Simulation summary

NiI2 [C2/m], -2.4% uniaxial strain along [100], other dimensions held
functional: PBE
maximum site-projected spin moment: 1.262 μ_B
measured: unstrained NiI2 (C2/m): ordered moment 1.6 μB (for Ni, 4.2 K)

HCrO2 [Cmcm]
functional: LDA
remark: doubtful
maximum site-projected spin moment: 2.369 μ_B

YCr4Fe8 [I4/mmm]
functional: PBE
maximum site-projected spin moment: 1.750 μ_B

CeAgCuGe2 [I-4m2], +1% biaxial strain in the (001) plane
functional: PBE
maximum site-projected spin moment: 0.662 μ_B
energy relative to the unstrained structure: 1.552 meV/atom
half-trace of the in-plane stress tensor (compression negative): 1.232 GPa

LiCrVO5 [Pmn21]
functional: PBE+U
maximum site-projected spin moment: 2.020 μ_B

FePS3 [C2/m], -1.2% biaxial strain in the (001) plane
functional: r2SCAN
remark: not the ground state
maximum site-projected spin moment: 3.291 μ_B
measured: unstrained FePS3 (monoclinic layered, C2/m): ordered moment 4.52 μB (single crystal, for Fe, 2 K, single-crystal neutron diffraction)

CeO [R3m]
functional: PBE+D3(BJ)
remark: not the ground state
maximum site-projected spin moment: 0.734 μ_B

GdB3C3 [R3m]
functional: r2SCAN
maximum site-projected spin moment: 6.891 μ_B

Ca3Cr2O7 [Cmc2_1]
functional: PBE+U
maximum site-projected spin moment: 2.040 μ_B

hexagonal Gd2O3, +2.4% uniaxial strain along [0001], other dimensions held
functional: LDA
maximum site-projected spin moment: 6.879 μ_B

Mn2Pd3Si2 [Pbam]
functional: PBE
maximum site-projected spin moment: 3.670 μ_B

CoCl2 [C2/m], on the lattice of FeCl2
functional: rev-vdW-DF2
maximum site-projected spin moment: 2.441 μ_B
measured: unstrained CoCl2 (rhombohedral, R-3m): ordered moment 3.1 μB (for Co, neutron diffraction)

Bi4MnGa7O18 [P2]
functional: PBE+U
maximum site-projected spin moment: 3.850 μ_B

Ta2Ni3Ge [P6_3/mmc]
functional: PBE
maximum site-projected spin moment: 0.000 μ_B

Sr2TiMnO6 [P4/mmm], +4.5% shear strain between [110] and [001]
functional: PBE
remark: not the ground state
maximum site-projected spin moment: 2.585 μ_B

Cs2K4Co2O5 [P4_2/mnm]
functional: r2SCAN
maximum site-projected spin moment: 2.440 μ_B

NaErS2 [R-3m]
functional: r2SCAN
maximum site-projected spin moment: 2.919 μ_B

NiCl2 [P-3m1]
functional: MS2
maximum site-projected spin moment: 1.593 μ_B
measured: NiCl2 (R-3m): ordered moment 2.11 μB (for Ni)

SrMn5As3 [Cmcm]
functional: PBE
maximum site-projected spin moment: 2.290 μ_B

molysite (FeCl3) [R-3]
functional: LDA
maximum site-projected spin moment: 3.615 μ_B
measured: ordered moment 4.3 μB (for Fe, 4.2 K, neutron diffraction)

MnBiS2Cl [C2/m], +1% biaxial strain in the (001) plane
functional: PBEsol
maximum site-projected spin moment: 4.255 μ_B
energy relative to the unstrained structure: 0.990 meV/atom
half-trace of the in-plane stress tensor (compression negative): 0.902 GPa

Zn2V3CoO8 [Cmc21]
functional: PBE+U
maximum site-projected spin moment: 2.740 μ_B

FeMn2As2O9 [I4cm]
functional: r2SCAN
maximum site-projected spin moment: 4.430 μ_B

Mo3VTe8 [P-6m2], -3% biaxial strain in the (0001) plane
functional: rev-vdW-DF2
maximum site-projected spin moment: 0.754 μ_B
energy relative to the unstrained structure: 21.11 meV/atom
half-trace of the in-plane stress tensor (compression negative): -4.498 GPa

EuCd2Ag3 [Cmmm], on the lattice of EuAg3Au2
functional: PBEsol
maximum site-projected spin moment: 6.562 μ_B

BaRuO2S [P4/mmm]
functional: r2SCAN
remark: doubtful
maximum site-projected spin moment: 1.734 μ_B

Co3O4 [Fd-3m]
functional: PBE+U
remark: not the ground state; doubtful: the run may have ended in a false, metastable or unconverged electronic or spin state
maximum site-projected spin moment: 2.949 μ_B
measured: ordered moment 3.26 μB (spinel, powder, for Co, 4.2 K, neutron diffraction)

NaHgVO4 [Cmcm]
functional: r2SCAN
maximum site-projected spin moment: 0.000 μ_B

EuY2Ni [Pnma]
functional: PBE+U
maximum site-projected spin moment: 6.770 μ_B

Cd4Mn7CoO16 [P-4m2]
functional: r2SCAN
maximum site-projected spin moment: 4.220 μ_B

Mo4GaTe8 [F-43m], +2% biaxial strain in the (001) plane
functional: PBEsol
maximum site-projected spin moment: 0.183 μ_B

NiP2SnSe6 [C2]
functional: r2SCAN+rVV10
maximum site-projected spin moment: 1.314 μ_B